First-principles data

NdLa₃Te₄Cl₄ (space group P1̄)
functional: DFT-PBEsol
largest on-site spin moment: 3.020 μ_B
ΔE relative to the I4mm configuration: 0.172 meV atom⁻¹

CuFeBr2I2 (space group P1), +2% biaxial strain in the (001) plane
functional: mTASK
largest on-site spin moment: 3.947 μ_B

GdLaGeN₂O₂ (space group P3m1)
functional: hybrid DFT (HSE06)
largest on-site spin moment: 6.847 μ_B

Fe₂ScY₅O₂ (space group Amm2), in the unit cell of Y₅ScGa₂O₂
functional: HISS
largest on-site spin moment: 2.895 μ_B

FeOsBaO₆ (space group P312)
functional: DFT-PBEsol
remark: doubtful
largest on-site spin moment: 1.272 μ_B

MnAs₂O₆ (space group P3̄1m), in the unit cell of MnSb₂O₆
functional: hybrid DFT (HSE06)
largest on-site spin moment: 4.660 μ_B

AgMoCl₆ (space group R3̄), under uniaxial strain of +2% in the [11̄00] direction, other dimensions fixed
functional: HISS
largest on-site spin moment: 0.805 μ_B

MoNbTi₂Se₈ (space group Cm)
functional: hybrid DFT (HSE06)
largest on-site spin moment: 0.473 μ_B

rosiaite-type NiSb2O6 (space group P-31m)
functional: optB88-vdW
largest on-site spin moment: 1.626 μ_B
experiment: NiSb2O6 (P42/mnm): ordered moment = 1.6 μB (for Ni, 1.5 K, neutron powder diffraction)

O (space group P4₁2₁2), under 6 GPa
functional: rVV10
largest on-site spin moment: 0.633 μ_B

V₃Se₂Te₄ (space group P6̄m2)
functional: r²SCAN+rVV10
largest on-site spin moment: 1.332 μ_B

FeTeCl₇ (space group P1), under 2 GPa
functional: HSE06+D3(BJ)
largest on-site spin moment: 3.976 μ_B

BiRuCa₂O₆ (space group C2/m)
functional: LAK
largest on-site spin moment: 2.209 μ_B

BaMnOsO6 (space group P312)
functional: PBEsol+U
largest on-site spin moment: 3.066 μ_B

MnMg₇O₈ (space group P4/mmm), +0.5% [110] uniaxial strain
functional: hybrid DFT (HSE06)
largest on-site spin moment: 4.548 μ_B
median optical transition energy: 14.49 eV

Mn₂CaCs₂Te₄ (space group C2/m), +2.4% isotropic strain within the (010) plane
functional: vdW-DF-cx
largest on-site spin moment: 4.428 μ_B